Formula; Space group; Case; lab value; Method; Remark; Result
HfZr2TiS8; I-42m; -; -; GGA-PBE; -; "density 4.486 g/cm³; mean distance to the nearest neighbour 2.449 Å; lattice constant a 6.190 Å; lattice constant c 12.86 Å; mean distance from the S site to its first shell of neighbours 2.509 Å"
hexagonal close-packed iridium; -; -; Ir (Fm-3m): volume 14.15 Å³/atom (diffraction); r²SCAN; -; volume 14.4 Å³ per atom
HfZr2Ta3N6; Pmm2; +1% equibiaxial strain in (010); -; r²SCAN+SOC; -; density of states within about 0.4 eV of the Fermi level 0.347 states/eV per atom
HfZrO3Te; -; sheet, +2% uniaxial strain along a shortest lattice vector; -; HSE06@PBE; doubtful; ionization potential 5.02 eV
TaMoN2; P-3m1; -; -; LDA; -; "density of states within about 0.2 eV of the Fermi level 0.386 states/eV per atom; mean Fermi velocity 6.287 10⁵ m/s"
Ga3AsSb2; Imm2; +3.6% [010]/[001] shear strain; -; PBE0; -; theoretical band gap 1.25 eV
ordered Sn0.2Si0.8C; R3m; -; -; GGA-PBEsol; -; mean electron mass 0.38 electron masses
Ru2IrCuAl2; P4/mmm; -; -; r²SCAN; -; theoretical band gap 0.00 eV
PtInAl2; P-3m1; -; -; GGA-PBEsol; -; "density 7.552 g/cm³; mean distance to the nearest neighbour 2.568 Å; lattice constant a 4.149 Å; lattice constant c 5.368 Å; mean distance from the In site to its 8 nearest neighbours 2.951 Å"
SnGeSi2O8; I-4m2; -; -; GGA-PBEsol; -; volume 10.0 Å³ per atom
TaSiC2; P3m1; -; -; PW91; doubtful: it includes the strain energy of another functional's geometry; energy of formation -0.01 eV per atom
ordered Si2.5Ge0.5C2; Imm2; uniaxial [010] strain of -3%, laterally clamped; -; r²SCAN; -; "density of states within about 0.2 eV of the Fermi level 0.067 states/eV per atom; uniaxial stress, positive in tension -12.82 GPa"
CaHgBiF; P4/nmm; -; -; GGA-PBEsol; -; lowest optical phonon at the zone centre (negative if imaginary) 19.21 cm⁻¹
Zn2GaAl3O8; Cm; -4.5% equibiaxial strain in (010); -; LDA; -; "energy relative to the unstrained cell 37.55 meV/atom; mean in-plane stress, positive in tension -12.99 GPa"
TiSn2S6; -; isolated sheet, +1.5% equibiaxial in-plane strain; -; r²SCAN+rVV10; -; ionization potential 6.81 eV
γ-CuTi-type ZrAg; -; -; volume 19.85 Å³/atom (diffraction); GGA-PBEsol; -; volume 19.4 Å³ per atom